According to PBE0, Cs2CdSn3Se8 (space group P212121) has a calculated band gap of 3.00 eV. Experimentally, it has a band gap of 2.16 eV (orthorhombic).
According to evGW0, powellite (calcium molybdate) (r²SCAN-relaxed geometry) has a calculated minimum direct energy gap of 6.04 eV. In the lab, it shows a band gap of 4.5 eV (tetragonal scheelite, single crystal, optical absorption).
According to PBE, oldhamite (calcium sulfide) has a highest Γ phonon frequency (with NAC) of 335 cm-1 and a longitudinal-optical (LO) phonon frequency at the Brillouin zone center of 335 cm-1. When CaS (Fm-3m) is measured, the zone-centre LO phonon is 342 cm⁻¹.
At the r2SCAN0 level, strontium hafnate (space group Pnma) shows a calculated minimum direct energy gap of 7.03 eV. In experiments on SrHfO3 (Pnma), the band gap is 6.1 eV (film, spectroscopic ellipsometry).
According to AM05, alpha-cesium chloride (space group Pm-3m) has an isotropic shear modulus of 7.86 GPa, a polycrystalline Young's modulus E of 19.9 GPa, a Poisson coefficient ν in the isotropic approximation of 0.267, an elastic stiffness c11 of 32.7 GPa, an elastic stiffness c12 of 5.0 GPa and an elastic stiffness c13 of 5.0 GPa. In experiments on it, the shear modulus is 10.03 GPa (CsCl type, 298 K, Hill average from single-crystal constants, ultrasonic pulse), the Young's modulus is 25 GPa (cubic, 293 K, polycrystal average from single-crystal data), the Poisson's ratio is 0.264 (isotropic value compiled from measured elastic data), the C11 is 36.44 GPa (single crystal, 298 K) and the C12 is 8.82 GPa (CsCl type, single crystal, 298 K).
According to LAK, Fe4O5 (space group Cmcm) has an a-axis lattice constant of 2.873 Å, a unit-cell edge length b of 9.938 Å and a c-axis lattice parameter of 12.722 Å. In the lab, it shows a = 2.896, b = 9.822, c = 12.581 Å (diffraction, on the paper's own axes).
At the HSE06+D3 level, LaAuSb2 (space group P4/nmm) shows a volume of 24.5 Å³ per atom. In experiments on it, the volume is 25.66 Å³/atom (diffraction).
According to HSE06, fluorite thorium dioxide has an a-axis lattice constant of 5.585 Å. When it is measured, a = 5.6 Å.
At the r2SCAN level, rubidium tetrachloroaurate (space group C2/c) shows a calculated band gap of 2.12 eV. Measurements on it find an optical gap of 2.37 eV (layered ABX4 type, monoclinic, powder absorption spectroscopy).
According to r2SCAN, marcasite-type ruthenium diantimonide (space group Pnnm) has a volume of 21.6 Å³ per atom. In experiments on it, the volume is 21.05 Å³/atom (diffraction).
According to r2SCAN, tetragonal barium molybdate (r2SCAN+rVV10 optimized structure) has a high-frequency dielectric constant ε∞ of 3.43.
According to vdW-DF3-opt2, Ba3Gd2P4S16 (space group Pbcn) has an E_form of -1.26 eV/atom.
According to rev-vdW-DF2, magnesite (magnesium carbonate) has an E_form of -2.17 eV/atom. Experimentally, it has a formation enthalpy of -1112.9 kJ/mol (298 K).
According to HSEsol, cubic aluminum antimonide has a static εr of 11.3. In the lab, it shows a static permittivity of 11 (300 K).
According to r2SCAN+D4, CdSc2S4 (space group Fd-3m) has an a-axis lattice constant of 10.738 Å. In experiments on it, a = 10.726 Å (experimental value from ICSD).
At the revPBE level, NaCl-type tin telluride (remark: negative for an imaginary frequency, so the structure is unstable in this method) shows a TO phonon frequency at Γ of -55.2 cm-1. Measurements on it find a zone-centre TO phonon of 3.2 meV (rock salt, 4 K).
According to LAK, lead fluoride (space group Fm-3m) has a TO phonon frequency at Γ of 113 cm-1. Measurements on it find a zone-centre TO phonon of 102 cm⁻¹ (fluorite, infrared-active F1u mode).
At the HSE06 level, rhombohedral chromium tribromide shows a spin moment of chromium of 2.92 μ_B. Experiment gives CrBr3 (R-3) an ordered moment of 2.83 μB (rhombohedral BiI3 type, for Cr, polarized neutron diffraction).
At the RPBE level, gadolinium cuprate (space group I4/mmm) shows a spin moment of gadolinium of 6.80 μ_B and a spin moment of copper of 0.07 μ_B.
At the r2SCAN+rVV10 level, jeppeite (potassium hexatitanate) shows an a-axis lattice constant of 15.534 Å, a unit-cell edge length b of 3.781 Å, a c-axis lattice parameter of 9.112 Å and an angle between the a and c axes of 99.60 deg.
At the MS2 level, spinel cadmium chromium selenide (space group Fd-3m) shows an a-axis lattice constant of 10.768 Å. Experiment gives it a = 10.721 Å (spinel).
At the rVV10 level, tungsten oxytetrafluoride (space group P-1) shows a volume of 14.2 Å³ per atom. In experiments on WOF4 (C2/m), the volume is 14.86 Å³/atom (diffraction).
According to revTPSS, 1T-hafnium ditelluride (space group P-3m1) has a longitudinal velocity of sound of 2.46 km/s, a shear-wave speed of 1.58 km/s and a Debye temp. of 161 K.
According to HISS, BaCu2GeS4 (space group P3121) (r²SCAN-relaxed geometry) has a calculated minimum direct energy gap of 2.98 eV. Experimentally, it has a band gap of 2.47 eV (powder).
At the r2SCAN+D3 level, Cd4As2I3 (space group Pa-3) shows a volume of 30.7 Å³ per atom. Measurements on it find a volume of 30.46 Å³/atom (diffraction).
At the revPBE level, 2D layered perovskite cesium antimony iodide shows a calculated band gap of 1.88 eV. In the lab, it shows a band gap of 2.05 eV (layered perovskite).
At the SCAN level, chalcopyrite silver aluminum selenide shows an a-axis lattice constant of 5.976 Å and a c-axis lattice parameter of 10.929 Å. In the lab, it shows a = 5.968, c = 10.77 Å (chalcopyrite, 298 K).
At the HSEsol level, Cu3Mg(OH)6Cl2 (space group P-3m1) shows a calculated minimum direct energy gap of 3.97 eV.
According to B3LYP, α-spodumene (LiAlSi2O6) has a calculated minimum direct energy gap of 7.90 eV.
At the HISS level, Ruddlesden-Popper strontium orthotitanate (space group I4/mmm) (r²SCAN-relaxed geometry) shows a calculated minimum direct energy gap of 4.45 eV.
According to HSE06+D3, rock-salt europium selenide has a TO phonon frequency at Γ of 135 cm-1. As measured, it has a zone-centre TO phonon of 134 cm⁻¹ (cubic, 2 K, IR measurement).
At the PBE level, hexagonal MnPtGa (remark: in its own antiferromagnetic order) shows a magnetic moment per atom of 0.00 μB/atom. When it is measured, the saturation moment per atom is 1.1 μB (single crystal, 2 K, SQUID-VSM magnetometry).